- BeHg$_{2}$STe$_{2}$ (P6$_{3}$mc, no. 186): PBEsol mean atomic volume 27.1 Å³/atom
- YCu$_{3}$Al$_{2}$ (Cmmm, no. 65): PET-MAD-S 1.6 (machine-learned potential) (remark: without LO-TO splitting) highest Γ-point phonon frequency 425 1/cm
- Cs$_{2}$Ag$_{2}$ZrS$_{3}$Se (P1, no. 1): MACE-MPA-0 (machine-learned potential) lowest ω$_{opt}$(Γ) (< 0 if imaginary) 27.88 1/cm
- HfSi$_{2}$S$_{6}$ (P$\bar{3}$1m, no. 162): PET-MAD-S 1.6+D3(BJ) (machine-learned potential) mean atomic volume 20.0 Å³/atom
- CrSi2 (Fddd), +2% biaxial strain in the (001) plane: HSE06 (remark: without LO-TO splitting) highest Γ-point phonon frequency 526 1/cm; vs expt.: unstrained CrSi2 (P6422): highest zone-centre phonon = 456 cm⁻¹ (single crystal, 295 K, circularly polarised Raman)
- Ce$_{6}$Ga$_{2}$ON (Fm$\bar{3}$m, no. 225): PBEsol calculated density 7.826 g/cc, ⟨d$_{NN}$⟩ 2.565 Å, unit-cell parameter a 9.500 Å, average distance d$_{avg}$ from N to the 6 nearest atoms 2.364 Å, average distance d$_{avg}$ from O to the 6 nearest atoms 2.386 Å
- LaCo$_{2}$Ge$_{2}$ (I4/mmm, no. 139): r2SCAN mean atomic volume 17.0 Å³/atom
- K3Au2I (P4/mmm): N12-SX calculated bandgap energy 0.66 eV
- Mg$_{3}$Zn$_{3}$GeO$_{8}$ (C2/m, no. 12): SevenNet-0 (machine-learned potential) heat of formation -1.98 eV per atom
- ordered Ga$_{0.6}$In$_{0.4}$As$_{0.8}$Sb$_{0.2}$ (Imm2, no. 44): HSE12s calculated bandgap energy 0.42 eV
- rock salt ScS, uniaxial strain ε = -1.5% along [001]: M06-SX mean atomic volume 17.4 Å³/atom; vs expt.: unstrained ScS (Fm-3m): volume = 17.23 Å³/atom (diffraction)
- Hf$_{2}$CuPdAl$_{2}$ (C2/m, no. 12): SevenNet-0 (machine-learned potential) Hill shear modulus 31.29 GPa, Hill Young's modulus E$_{H}$ 87.12 GPa, Voigt-Reuss-Hill Poisson ratio ν$_{VRH}$ 0.392, polycrystalline longitudinal sound velocity 4.268 km/s, speed of sound (shear waves, polycrystal) 1.797 km/s, elastic Debye temperature θ$_{D}$ 237.2 K
- Zn$_{5}$Ge (C2/m, no. 12), using the Pd$_{5}$Ge cell parameters: HSE06 mean density of states in a window of roughly ±0.2 eV centred on E$_{F}$ 0.277 states/eV per atom
- Sr$_{2}$CoO$_{2}$Cl$_{2}$ (I4/mmm, no. 139): HSE06 magnetic moment per atom 0.43 Bohr magnetons per atom
- Na$_{2}$YInI$_{6}$ (R3, no. 146): HSE06 calculated bandgap energy 3.42 eV
- Pb6SSe5 (C2/m), +1% biaxial strain in the (100) plane, other dimensions held: r2SCAN (remark: without LO-TO splitting) highest Γ-point phonon frequency 161 1/cm